First-principles data

Q: What does CHGNet 0.3.0 (machine-learned potential) give for CsCl-type iron monoaluminide (biaxial ε∥ = +2.4%, (001) plane) (remark: without LO-TO splitting)?
A: The highest zone-center phonon is 242 cm⁻¹.

Task: estimate the PBE result for orthorhombic RhCo₃ (No. 25).
Answer: calculated band gap 0.00 eV

Q: What does LDA give for trigonal ZrSnS₄ (No. 164) (remark: without LO-TO splitting)?
A: The highest zone-center phonon is 360 cm⁻¹.

Q: What does PBE give for monoclinic GaAl₂N₃ (No. 8) (+3.6% (001) biaxial strain, out-of-plane dimension fixed)?
A: The hole mass (harmonic mean over directions) is 0.598 m_e, the energy relative to the unstrained cell is 36.72 meV/atom and the mean in-plane stress, positive in tension is 13.77 GPa.

Q: What does r2SCAN give for trigonal AlBN₂ (No. 156) (biaxial ε∥ = +1.5%, (0001) plane)?
A: The hole mass (harmonic mean over directions) is 0.823 m_e, the energy relative to the unstrained cell is 6.918 meV/atom and the mean in-plane stress, positive in tension is 8.796 GPa.

Q: What does PBE give for a 2D form of As₄Se₃S₃ (uniaxial strain εxx = +2%, x ∥ shortest lattice vector)?
A: The hole mass (harmonic mean over directions) is 0.589 m_e.

Q: What does PBE give for CdMnSeTe (R3m) (remark: not the ground state; doubtful: it includes the strain energy of another functional's geometry)?
A: The formation energy is -0.35 eV per atom.

Task: estimate the PBEsol result for cubic aluminium antimonide.
Answer: volume 29.6 Å³ per atom
Experimentally, AlSb (F-43m) has a volume of 28.86 Å³/atom (diffraction).

Task: estimate the r2SCAN result for cubic copper thiochromite (CuCr₂S₄) (No. 227).
Answer: density of states within about 0.4 eV of the Fermi level 0.344 states/eV per atom, spin polarisation near the Fermi level 68.69 % and largest spin moment on one atom 2.953 μB

Task: estimate the PBE result for monoclinic ZrTaC₂ (No. 10).
Answer: mean distance from the Zr site to its 6 nearest neighbours 2.322 Å

Task: estimate the PBEsol result for NbTiSiGe (Pmm2).
Answer: density of states within about 0.2 eV of the Fermi level 0.608 states/eV per atom

Q: What does PBEsol give for monoclinic VPd₃Ni₂SiGe₂ (No. 6) (+2.4% (001) biaxial strain, out-of-plane dimension fixed)?
A: The mean distance to the nearest neighbour is 2.425 Å, the shortest distance from Pd to its first shell of neighbours is 2.517 Å and the longest distance from Pd to its first shell of neighbours is 3.172 Å.

Task: estimate the PET-MAD-S 1.6+D3(BJ) (machine-learned potential) result for rhombohedral BeGeS₃ (No. 160) (biaxial ε∥ = -2.4%, (0001) plane).
Answer: energy relative to the unstrained cell 18.08 meV/atom and mean in-plane stress, positive in tension -6.632 GPa

Q: What does rev-vdW-DF2 give for hexagonal SrSiN₂ (No. 187)?
A: The volume is 21.0 Å³ per atom.
As measured, SrSiN2 (P21/c) has a volume of 13.71 Å³/atom (150 K, diffraction).

Q: What does PBE+D3(BJ) give for trigonal Ga₄TeSe₃ (No. 156) (+0.75% [11̄00]/[0001] shear strain)?
A: The hole mass (harmonic mean over directions) is 0.150 m_e, the energy relative to the unstrained cell is 0.051 meV/atom and the shear stress is 0.075 GPa.

Task: estimate the PBE result for rhombohedral HgZnSeTe (No. 160) (uniaxially strained by -3% along [0001]).
Answer: lattice constant a 4.441 Å, lattice constant c 20.82 Å, density 6.621 g/cm³, mean distance to the nearest neighbour 2.574 Å, shortest distance from Hg to its first shell of neighbours 2.711 Å and longest distance from Hg to its first shell of neighbours 2.818 Å

Task: estimate the PBE result for InScAl2O6 (P21/c) (+0.5% biaxial strain in the (001) plane).
Answer: longest distance from O to its first shell of neighbours 1.854 Å and strain normal to the (001) plane -0.271 %

Q: What does PET-OMAD-S (machine-learned potential) give for Si3C2Ge (P3m1)?
A: The volume is 13.0 Å³ per atom.

Task: estimate the PET-OMat-S (machine-learned potential) result for cubic RbLiTa₂O₆ (No. 225) (at 2.5 gigapascals).
Answer: longitudinal speed of sound in a polycrystal 7.087 km/s, transverse speed of sound in a polycrystal 4.086 km/s and elastic Debye temperature 577.7 K

Task: estimate the LDA result for hexagonal Ni₂Sn (No. 194).
Answer: density of states within about 0.2 eV of the Fermi level 0.595 states/eV per atom

Task: estimate the PBE result for PbGeO3 (R32).
Answer: formation energy -1.18 eV per atom

Q: What does PBE+U give for tetragonal SrCoF₄ (No. 140)?
A: The largest spin moment on one atom is 2.790 μB.

Task: estimate the PBEsol result for monoclinic Al₂TaSbO₈ (No. 8).
Answer: shear modulus (Hill average) 77.92 GPa, Young's modulus (Hill average) 204.5 GPa, Poisson's ratio (Hill average) 0.312, longitudinal speed of sound in a polycrystal 7.090 km/s and transverse speed of sound in a polycrystal 3.706 km/s

Task: estimate the PBEsol result for anatase IrO2 (I41/amd).
Answer: density of states within about 0.2 eV of the Fermi level 0.592 states/eV per atom

Q: What does PBE give for Pr2Co14Al3 (R-3m)?
A: The formation energy is -0.14 eV per atom.

Q: What does PBE give for monoclinic Ga₃AlO₆ (No. 8) (biaxial ε∥ = +0.5%, (100) plane)?
A: The lattice constant a is 12.25 Å, the lattice constant b is 3.055 Å, the lattice constant c is 5.868 Å, the density is 5.181 g/cm³, the mean distance to the nearest neighbour is 1.879 Å and the shortest distance from O to its first shell of neighbours is 1.858 Å.

Q: What does PBE give for monoclinic In₂Ga₂N₃As (No. 8)?
A: The formation energy is 0.03 eV per atom.

Q: What does r2SCAN+D3(BJ) give for trigonal Hf₃Zr₂S₅Te₅ (No. 156) (biaxial ε∥ = +0.5%, (0001) plane)?
A: The calculated band gap is 0.00 eV.

Q: What does PBE give for trigonal NbZr₂W₃N₆ (No. 156)?
A: The volume is 10.9 Å³ per atom.

Task: estimate the HSE06 result for tetragonal SnSi₄Ge₅ (No. 119) (uniaxially strained by +1% along [110]).
Answer: calculated band gap 0.79 eV

Q: What does PBEsol give for monoclinic Hf₂ZrWN₄ (No. 10)?
A: The density of states within about 0.2 eV of the Fermi level is 0.295 states/eV per atom.

Q: What does PBE give for NiAs-type molybdenum mononitride (No. 194)?
A: The volume is 10.0 Å³ per atom.
In experiments on MoN (P63mc), the volume is 10.01 Å³/atom (diffraction).